Task: estimate the LDA result for GaBP2 in P-4m2 (at 2 GPa).
Answer: volume 15.1 Å3/atom

Q: What does PBEsol give for monoclinic Ba2Er2O5 in C2/m (+1.5% (010) biaxial strain)?
A: The volume is 16.9 Å3/atom.

Q: What does MACE-MPA-0 (machine-learned potential) give for tetragonal Mo2RuNi in P4/mmm?
A: The Hill shear modulus is 101.4 GPa, the isotropic Young's modulus in the Voigt–Reuss–Hill (VRH) scheme is 270.1 GPa, the elastic tensor component C11 is 357.8 GPa, the elastic tensor component C12 is 231.3 GPa, the elastic tensor component C13 is 206.7 GPa and the elastic tensor component C33 is 411.4 GPa.

Q: What does MACE-MPA-0 (machine-learned potential) give for cubic Na3AuO in Pm-3m (+3% (001) biaxial strain)?
A: The volume is 21.3 Å3/atom.

In the lab, Ga3P2Sb (alloy, F-43m) shows a band gap of 1.7 eV (film, spectroscopic ellipsometry).
Task: estimate the r²SCANh result for tetragonal Ga3P2Sb in P-4m2.
Answer: computed Eg 1.24 eV

Q: What does MACE-MPA-0 (machine-learned potential) give for tetragonal MgY2ZrN4 in I-42m?
A: The Hill shear modulus is 37.58 GPa, the isotropic Young's modulus in the Voigt–Reuss–Hill (VRH) scheme is 101.0 GPa, the elastic tensor component C11 is 137.4 GPa, the elastic tensor component C12 is 93.15 GPa, the elastic tensor component C13 is 91.96 GPa and the elastic tensor component C33 is 139.9 GPa.

Task: estimate the r2SCAN result for tetragonal Ba3GaO5 in I4/mcm.
Answer: ΔHf -2.50 eV/atom

Task: estimate the r2SCAN result for tetragonal Tl2MgF4 in I4/mmm.
Answer: ΔHf -2.74 eV/atom

Task: estimate the HSE12s+SOC result for tetragonal W2Ru3Al in P4/mmm (with the lattice vectors of Ti2Ru3Al).
Answer: electronic DOS in a window of about ±0.2 eV centered on the Fermi energy 0.756 states/eV per atom

Q: What does HSE06 give for ThCr2Si2-type SrCo2Si2?
A: The lowest optical phonon frequency at Γ (imaginary shown as negative) is 154.6 cm⁻¹.

Experiment gives AuCu (P4/mmm) a volume of 14.39 Å³/atom (diffraction).
Task: estimate the LDA result for cubic AuCu in P2_13.
Answer: volume 14.1 Å3/atom

As measured, unstrained CoPt (P4/mmm) has a volume of 13.34 Å³/atom (diffraction).
Task: estimate the MEAM (force field) result for L10 CoPt (-2.4% uniaxial deformation along [110]).
Answer: volume 13.5 Å3/atom

Task: estimate the SevenNet-l3i5 (machine-learned potential) result for rhombohedral Sr3In4O9 in R32.
Answer: ΔHf -1.99 eV/atom

Q: What does HISS give for hexagonal HfAg2 in P6/mmm?
A: The elastic tensor component C13 is 59.70 GPa, the elastic tensor component C33 is 182.1 GPa, the elastic tensor component C44 is 28.63 GPa, the Poisson's ratio (Hill) is 0.325, the longitudinal acoustic velocity (polycrystalline average) is 3.817 km s⁻¹ and the vt (polycrystal) is 1.945 km s⁻¹.

Experiment gives AlF3 (R-3c) a band gap of 11.0 eV (approximate value).
Task: estimate the HSE06 result for rhombohedral AlF3.
Answer: computed Eg 10.31 eV

Task: estimate the MACE-MPA-0 (machine-learned potential) result for orthorhombic TaNbCr4C4N2 in Imm2.
Answer: B0 278 GPa

Q: What does PBEsol give for tetragonal Ba2SrNa in P4mm (remark: doubtful)?
A: The intraband plasma frequency ωp (E ∥ c) is 1.677 eV.

Q: What does MACE-MPA-0 (machine-learned potential) give for tetragonal FeCo4Zn3 in P4/mmm (remark: without LO-TO splitting)?
A: The top zone-centre optical mode is 233 cm⁻¹.

Q: What does PBEsol give for monoclinic Li3HF2 in C2/c?
A: The average electronic part of the relative permittivity is 2.492 and the static refractive index n(0) averaged over directions is 1.579.

Q: What does r2SCAN give for Hf2Pd3Pt3 in Fmmm?
A: The volume is 15.9 Å3/atom.

Q: What does vdW-DF-cx give for rhombohedral In3GaAlSb5 in R3m?
A: The electronic DOS in a window of about ±0.2 eV centered on the Fermi energy is 0.039 states/eV per atom.

Q: What does r²SCAN+SOC give for tetragonal ZrNbV2Ge2 in P4mm?
A: The ΔHf is -0.64 eV/atom.

Task: estimate the PET-OMAD-S (machine-learned potential) result for monoclinic In4AlSb3P2 in Cm (ε_biax = +1% in the (001) plane, all other strains zero) (remark: without LO-TO splitting).
Answer: top zone-centre optical mode 389 cm⁻¹

Q: What does r2SCAN give for hexagonal NbSnSe2 in P-6m2?
A: The volume is 23.7 Å3/atom.

Task: estimate the WC result for trigonal PdAg2I6 in P-31m.
Answer: Hill shear modulus 6.81 GPa, isotropic Young's modulus in the Voigt–Reuss–Hill (VRH) scheme 19.48 GPa, elastic tensor component C11 55.00 GPa, elastic tensor component C12 37.42 GPa, elastic tensor component C13 43.83 GPa and elastic tensor component C33 56.59 GPa

As measured, GaAl2N3 (alloy, P63mc) has a refractive index of 2.211 (film, along c, prism coupling at 632.8 nm).
Task: estimate the HSE06+BSE result for hexagonal GaAl2N3 in P6_3mc (external pressure of 4 GPa).
Answer: refractive index at λ = 589 nm from the Bethe–Salpeter equation 2.252

Task: estimate the HSEsol result for Cu3Au-type Mn3Ge (+2% (001) biaxial strain) (remark: doubtful).
Answer: strain energy 4.090 meV/atom and mean in-plane normal stress in the tension-positive convention 2.183 GPa

Q: What does PBEsol give for monoclinic Rb2TeO2F4 in C2/m?
A: The static dielectric constant is 7.8.

Task: estimate the HSE06 result for trigonal AlInW2O8 in P-3m1.
Answer: density 5.181 g/cm³, mean nearest-neighbour distance 1.881 Å, a-axis length 5.584 Å, length of lattice vector c 7.567 Å and ⟨dNN⟩ (Al site, 6-fold coordination) 1.890 Å

Q: What does HSE06 give for tetragonal SrTiPt2Ga in I-4m2 (-0.5% (001) biaxial strain)?
A: The volume is 20.0 Å3/atom.

Task: estimate the HSE06 result for tetragonal Cu2CaGeTe4 in I-42m.
Answer: conduction-band effective mass 0.49 m₀

Q: What does r²SCAN+D3(BJ)-ATM give for rhombohedral CdHgZn2S4 in R3m?
A: The computed Eg is 1.07 eV.